Pd3Cu3Sb2 (Pmm2) by revPBE → density of states within about 0.2 eV of the Fermi energy 0.383 states/eV per atom
CoB (P63/mmc) by DFT (PBEsol) → density of states within about 0.2 eV of the Fermi energy 0.195 states/eV per atom, average electron speed at the Fermi level 5.310 10⁵ m/s
SrCaCo₂O₄ (I4/mmm, No. 139), +1.5% isotropic strain within the (110) plane by RPBE → density of states within about 0.2 eV of the Fermi energy 0.679 states/eV per atom, spin polarisation near the Fermi level -73.14 %, max. atomic spin moment ms 1.801 Bohr magnetons
WRuIrCo (Pmmm, No. 47), under uniaxial strain of +0.75% in the [100] direction by revPBE → density of states within about 0.2 eV of the Fermi energy 0.518 states/eV per atom, average electron speed at the Fermi level 4.738 10⁵ m/s
Fe₄As (Pm3̄m, No. 221) by PW91 → density of states within about 0.2 eV of the Fermi energy 1.103 states/eV per atom, spin polarisation near the Fermi level -70.53 %, max. atomic spin moment ms 3.163 Bohr magnetons
TiMoCN (P3m1, No. 156), under uniaxial strain of -1% in the [0001] direction by DFT (PBE) → density of states within about 0.2 eV of the Fermi energy 0.871 states/eV per atom, average electron speed at the Fermi level 2.618 10⁵ m/s, strain energy per atom 1.303 meV atom⁻¹, stress along the uniaxial loading direction (positive for tension) -3.912 GPa
tetragonal tungsten silicide, under uniaxial strain of +2.4% in the [110] direction by revPBE → density of states within about 0.2 eV of the Fermi energy 0.091 states/eV per atom, strain energy per atom 10.55 meV atom⁻¹, stress along the uniaxial loading direction (positive for tension) 9.737 GPa
LaPbAlNbO₆ (F4̄3m, No. 216), under 20 GPa by r2SCAN meta-GGA → density of states within about 0.2 eV of the Fermi energy 0.474 states/eV per atom
NbSnSe₂Te₂ (P2/m, No. 10), -4.5% isotropic strain within the (001) plane by rev-vdW-DF2 → density of states within about 0.2 eV of the Fermi energy 0.457 states/eV per atom, strain energy per atom 27.73 meV atom⁻¹, avg. in-plane stress (+ = tension) -3.743 GPa
CsCl-type AlRu, same cell size and shape as TiRu by DFT (PBE) → density of states within about 0.2 eV of the Fermi energy 0.914 states/eV per atom, average electron speed at the Fermi level 4.931 10⁵ m/s, Voigt–Reuss–Hill shear modulus 83.62 GPa, Hill Young's modulus EH 209.9 GPa, single-crystal elastic constant C11 234.6 GPa, single-crystal elastic constant C12 97.31 GPa [observed: unstrained AlRu (Pm-3m): shear modulus = 106 GPa (polycrystal, experimental column of Table 8); unstrained AlRu (B2, Pm-3m): Young's modulus = 267 GPa]
Ni3Cu3Sn2 (Pmm2), +2.4% biaxial strain in the (001) plane, other dimensions held by DFT (PBE) → density of states within about 0.2 eV of the Fermi energy 0.529 states/eV per atom
copper (Fm3̄m, No. 225) by DFT-LDA → density of states within about 0.2 eV of the Fermi energy 0.287 states/eV per atom, average electron speed at the Fermi level 11.21 10⁵ m/s, Voigt–Reuss–Hill shear modulus 63.08 GPa, Hill Young's modulus EH 170.0 GPa, single-crystal elastic constant C11 228.8 GPa, single-crystal elastic constant C12 163.9 GPa [observed: shear modulus = 46 GPa (99.90% pure), Young's modulus = 130 GPa (fcc, 298 K), C11 = 169 GPa (cubic, 298 K), C12 = 121 GPa (fcc, single crystal, 298 K)]